{"compound": "Sc₂InN₃", "space_group": "No. 164", "method": "PW91", "volume [Å³ per atom]": 12.1}
{"compound": "SnPb₄C₃Ge₂", "space_group": "No. 156", "method": "PBE", "volume [Å³ per atom]": 23.5}
{"compound": "EuNbO₃", "space_group": "No. 221", "method": "MACE-MPA-0 (machine-learned potential)", "volume [Å³ per atom]": 13.6, "measured": "EuNbO3 (Imma): volume 12.92 Å³/atom (90 K, diffraction)"}
{"compound": "CuPt-ordered GaAlAs₂", "system": "at 3 GPa", "method": "PBEsol", "volume [Å³ per atom]": 22.0}
{"compound": "ZrSi7C4Ge4", "space_group": "P3m1", "method": "rev-vdW-DF2", "volume [Å³ per atom]": 15.2}
{"compound": "WVS₄", "space_group": "No. 187", "system": "+3% equibiaxial strain in (101̄0)", "method": "PBE+D3(BJ)", "volume [Å³ per atom]": 17.8}
{"compound": "orthorhombic perovskite LaScO₃", "method": "PET-OMat-S (machine-learned potential)", "volume [Å³ per atom]": 13.6, "measured": "volume 13.31 Å³/atom (diffraction)"}
{"compound": "Ba2ZrTiO6", "space_group": "Fm-3m", "system": "-1% uniaxial strain along [111]", "method": "PBE", "volume [Å³ per atom]": 13.9}
{"compound": "PtInAl", "space_group": "No. 216", "method": "r2SCAN", "volume [Å³ per atom]": 19.7}
{"compound": "NiAs-type PtBi", "method": "PBE", "volume [Å³ per atom]": 23.6, "measured": "volume 22.13 Å³/atom (diffraction)"}
{"compound": "HfTiN", "space_group": "No. 65", "system": "uniaxial strain ε = +2.4% along [001]", "method": "PBEsol", "volume [Å³ per atom]": 13.7}
{"compound": "Ga₄P₂AsSb", "space_group": "No. 38", "system": "uniaxial strain ε = -3% along [100]", "method": "r2SCAN", "volume [Å³ per atom]": 22.5}
{"compound": "BaSb₂O₆", "space_group": "No. 162", "system": "-1.2% equibiaxial strain in (0001)", "method": "CHGNet 0.3.0 (machine-learned potential)", "volume [Å³ per atom]": 16.1, "measured": "unstrained BaSb2O6 (P-31m): volume 15.59 Å³/atom (294 K, diffraction)"}
{"compound": "CoPd₂Au₂Cu", "space_group": "No. 6", "system": "-1% equibiaxial strain in (001)", "method": "EAM (force field)", "volume [Å³ per atom]": 14.4}
{"compound": "ThGa₂", "space_group": "No. 141", "system": "+0.8% equibiaxial strain in (001)", "method": "MACE-MPA-0 (machine-learned potential)", "volume [Å³ per atom]": 22.6, "measured": "unstrained ThGa2 (I41/amd): volume 22.10 Å³/atom (diffraction)"}
{"compound": "Mg₂ZnO₃", "space_group": "No. 187", "method": "SevenNet-0 (machine-learned potential)", "volume [Å³ per atom]": 11.5}
{"compound": "ZrTiCl₈", "space_group": "No. 3", "method": "LDA", "volume [Å³ per atom]": 23.3}
{"compound": "CuNbO₃", "space_group": "No. 148", "method": "SevenNet-0 (machine-learned potential)", "volume [Å³ per atom]": 12.6, "measured": "CuNbO3 (C2/m): volume 13.54 Å³/atom (diffraction)"}
{"compound": "TaVC", "space_group": "No. 156", "method": "vdW-DF-C09", "volume [Å³ per atom]": 12.2}
{"compound": "B2 IrAl", "space_group": "No. 221", "method": "PBEsol", "volume [Å³ per atom]": 13.4}
{"compound": "LuTaO₄", "space_group": "No. 115", "method": "PW91", "volume [Å³ per atom]": 11.3, "measured": "LuTaO4 (P2/c): volume 11.92 Å³/atom (diffraction)"}
{"compound": "ZrSi₅N₈", "space_group": "No. 166", "method": "MACE-MPA-0 (machine-learned potential)", "volume [Å³ per atom]": 9.4}
{"compound": "InAlAsSb", "space_group": "No. 156", "method": "PBEsol", "volume [Å³ per atom]": 28.7}
{"compound": "SnSe2", "space_group": "P42/mnm", "method": "PET-OMat-S+D3(BJ) (machine-learned potential)", "volume [Å³ per atom]": 27.7, "measured": "SnSe2 (P-3m1): volume 25.64 Å³/atom (diffraction)"}